DFT results

AuSe<sub>2</sub>Y (R-3m) was studied in GGA-PBEsol, where its average volume per atom equals 30 Å^3/atom.

Within HSE03, ZrTiNi (P4/nmm) is found to have an average volume per atom of 16 Å^3/atom.

AgTa (P4/mmm) was studied in AM05, where its average volume per atom equals 17 Å^3/atom.

Sc3ZnO (Pm-3m) was studied in AM05, where its average volume per atom equals 16 Å^3/atom.

Within N12, Ir<sub>2</sub>TaTi<sub>3</sub> (Cmmm) is found to have an average volume per atom of 15 Å^3/atom.

chalcopyrite cadmium tin diarsenide (I-42d) (+2% uniaxial strain along [110]) was studied in DFT-LDA, where its average volume per atom equals 27 Å^3/atom.

InSnSb2 (R-3m) was studied in PET-OMat-S (machine-learned potential), where its average volume per atom equals 29 Å^3/atom.

AuCrS2 (R-3m, rhombohedral) (ε_biax = -2% in the (10-10) plane) was studied in GGA-PBEsol, where its average volume per atom equals 18 Å^3/atom. In experiments on unstrained AuCrS2 (R3m), the volume is 18.78 Å³/atom (diffraction).

Within MACE-MPA-0+D3(BJ) (machine-learned potential), Ca<sub>3</sub>S<sub>4</sub>Sb<sub>2</sub>Te<sub>2</sub> (R-3m) is found to have an average volume per atom of 26 Å^3/atom.

C<sub>6</sub>Si<sub>3</sub>Ta<sub>2</sub>Ti (P3m1) was studied in TM, where its average volume per atom equals 12 Å^3/atom.

BeSe (P42/mnm) (-1% uniaxial strain along [001]) was studied in r2SCAN meta-GGA, where its average volume per atom equals 18 Å^3/atom.

Ga<sub>2</sub>Mg<sub>6</sub>N (Fm-3m) was studied in r2SCAN meta-GGA, where its average volume per atom equals 18 Å^3/atom.

La2ScRhZn2 (I4/mmm) was studied in GGA-PBEsol, where its average volume per atom equals 22 Å^3/atom.

Within r2SCAN+D3(BJ)-ATM, CaLa2InO (P4/mmm) is found to have an average volume per atom of 25 Å^3/atom.

Within optB88-vdW, zinc-blende magnesium telluride (+0.8% biaxial strain in the (001) plane) is found to have an average volume per atom of 35 Å^3/atom. As measured, unstrained MgTe (P63mc) has a volume of 33.00 Å³/atom (diffraction).

Within PET-OMat-S (machine-learned potential), Rb2AsBr5 (I4mm) is found to have an average volume per atom of 39 Å^3/atom.

Within rMS-RPBEl, PtSn (Pnma) is found to have an average volume per atom of 19 Å^3/atom. As measured, PtSn (P63/mmc) has a volume of 19.81 Å³/atom (diffraction).

CoCuAl (I4mm) was studied in r2SCAN meta-GGA, where its average volume per atom equals 12 Å^3/atom.

In<sub>2</sub>N<sub>3</sub>Sc (P-3m1) (-1.5% biaxial strain in the (0001) plane) was studied in GGA-PBEsol, where its average volume per atom equals 12 Å^3/atom.

Within DFT-LDA, Pb<sub>3</sub>Sn (Pm-3m) is found to have an average volume per atom of 28 Å^3/atom.

Mg3ZnO4 (P-6m2) was studied in vdW-DF-cx, where its average volume per atom equals 11 Å^3/atom.

AgAl<sub>2</sub>Cu<sub>3</sub>Ni (Cm) was studied in r2SCAN+rVV10, where its average volume per atom equals 13 Å^3/atom.

Within r2SCAN+SOC, orthorhombic zirconium(IV) molybdate (-1% uniaxial strain along [001]) (remark: doubtful: the cell isn't fully relaxed) is found to have an average volume per atom of 18 Å^3/atom. Experimentally, unstrained ZrMo2O8 (Pmn21) has a volume of 17.87 Å³/atom (diffraction).

Hg<sub>5</sub>S<sub>2</sub>Te<sub>4</sub>Zn (P3m1) was studied in Stillinger-Weber (force field), where its average volume per atom equals 30 Å^3/atom.